First-principles data

formula; space group; system; functional; remark; highest zone-center phonon [cm⁻¹]; expt.
SrC2; No. 15; on the lattice of CaC2; RPBE; without LO-TO splitting; 1896; unstrained SrC2 (I4/mmm): highest zone-centre phonon = 1850 cm⁻¹ (powder)
TaWCrN3; No. 174; -; MACE-MPA-0 (machine-learned potential); without LO-TO splitting; 585; -